Computed values

GGA-PBEsol predicts that AlIr6Mg5 in Immm, orthorhombic has a volume of 14.4 Å³/atom. PET-OMAD-S+D3(BJ) (machine-learned potential) predicts that C13H10N4Te5 in C2 (+1.5% biaxial strain in the (010) plane) (remark: doubtful: it relaxed to a cell whose proportions differ from the given one's by over 8%) has an energy relative to the unstrained cell of 0.560 meV/atom and a mean in-plane stress, positive in tension of 0.362 GPa. r²SCAN gives ferberite (FeWO4) in P2/c (+0.75% biaxial strain in the (001) plane) a longest distance from O to its first shell of neighbours of 2.128 Å and a strain normal to the (001) plane of -0.553 %. SG4 gives Ti3V3MoCo in R3 a density of states within about 0.4 eV of the Fermi level of 1.216 states/eV per atom. LAK gives BeAs2 in C2/c, monoclinic (+1.6% biaxial strain in the (001) plane, other dimensions held) a mean electron mass of 0.25 m_e. HSE predicts that ordered KIn0.5Ga0.5Te2 in I-4, tetragonal (I-4 order with 33% unlike pairs) has a calculated band gap of 2.12 eV. SCAN predicts that Ca4N2HBr in R-3m, rhombohedral has a calculated smallest direct gap of 2.562 eV. rev-vdW-DF2 gives HfPt2Se6 in C2/m a calculated smallest direct gap of 0.648 eV. GGA-PBEsol gives Y2Cd3O6 in R3m, rhombohedral a volume of 15.8 Å³/atom. GFN1-xTB (tight binding) gives AlPd7 in I4/mmm, tetragonal a shear modulus (Hill average) of 23.66 GPa, a Young's modulus (Hill average) of 67.10 GPa, an elastic constant C11 of 148.1 GPa, an elastic constant C12 of 134.2 GPa, an elastic constant C13 of 126.2 GPa and an elastic constant C33 of 154.4 GPa. HISS gives Ti2Fe2Ir2SnAl in P-4m2 (-3% uniaxial strain along [110]) a calculated band gap of 0.00 eV. HSEsol gives SnHf3S5Te3 in P3m1, trigonal a density of states within about 0.4 eV of the Fermi level of 0.171 states/eV per atom. PET-OMat-S (machine-learned potential) gives TaCo2ScO6 in R3, rhombohedral a volume of 11.3 Å³/atom. GGA-PBEsol gives SnNiLaSi in Cmcm, orthorhombic a volume of 20.2 Å³/atom. r²SCAN gives tetragonal calcium titanium trioxide in I4/mcm, tetragonal (-1.5% uniaxial strain along [110]) a lowest optical phonon at the zone centre (negative if imaginary) of -100.1 cm⁻¹. DFT-LDA predicts that GaTa2Se2 in R-3m, rhombohedral (-0.75% biaxial strain in the (0001) plane) has a density of states within about 0.2 eV of the Fermi level of 0.441 states/eV per atom. GGA-PBEsol predicts that SnInCu in P4mm, tetragonal (at 1 GPa) has a density of states within about 0.2 eV of the Fermi level of 0.407 states/eV per atom. SevenNet-0 (machine-learned potential) predicts that Bi2CuU in P4/nmm, tetragonal (remark: not the ground state) has a bulk modulus of 67 GPa. HSE predicts that Na2YScTe4 in P2/m has a calculated smallest direct gap of 1.639 eV and a hole mass (harmonic mean over directions) of 0.319 m_e. r²SCAN gives Zn5MgSe2Te4 in P3m1, trigonal (-2.4% biaxial strain in the (0001) plane) a mean electron mass of 0.15 m_e. r²SCAN predicts that Co2ScC in P6_222, hexagonal (-1.2% uniaxial strain along [1-100]) has a mean transverse strain of 0.392 %. r2SCAN+D3(BJ) gives C14H14Cl2N2OZn in P-1, triclinic (at 2 GPa) a lattice constant a of 7.087 Å, a lattice constant b of 8.796 Å, a lattice constant c of 10.37 Å, a density of 1.890 g/cm³, a mean distance to the nearest neighbour of 1.230 Å and a shortest distance from O to its first shell of neighbours of 1.326 Å. In the lab, C14H14Cl2N2OZn (P-1) shows a = 7.981, b = 16.462, c = 19.508 Å (single crystal, 293 K, single-crystal X-ray diffraction, on the paper's own axes). r²SCAN gives FeRuN4 in P21212 a calculated band gap of 0.00 eV. GGA-PBEsol predicts that Co4MoHf5 in P4/mmm, tetragonal (+3% shear strain between [100] and [001]) has a net moment of 0.14 μB/atom. rVV10 gives C4H6I2N2Zn in Cmcm, orthorhombic (remark: doubtful) a hole mass (harmonic mean over directions) of 1.139 m_e. r²SCAN predicts that Mg4PbS3Se2 in Imm2, orthorhombic (on the lattice of PbCd4S3Se2) has a calculated band gap of 1.96 eV. GGA-PBEsol predicts that scheelite-type calcium selenate has a volume of 12.3 Å³/atom. MACE-MPA-0 (machine-learned potential) gives tetragonal lanthanum orthovanadate a bulk modulus of 107 GPa. When LaVO4 (I41/amd) is measured, the bulk modulus is 93 GPa (nanostructure, high-pressure XRD). WC gives Cd3Ir4Fe in P4/mmm, tetragonal a net moment of 0.50 μB/atom. r²SCAN gives rock-salt vanadium(III) nitride in Fm-3m, cubic (on the lattice of TiN) (remark: doubtful; without LO-TO splitting) a top optical phonon of 333 cm-1. HSE gives Ni2Ir3La in P6/mmm, hexagonal a density of states within about 0.2 eV of the Fermi level of 0.489 states/eV per atom. r²SCAN gives Al6N5Sb in R3, rhombohedral a bulk modulus of 150 GPa.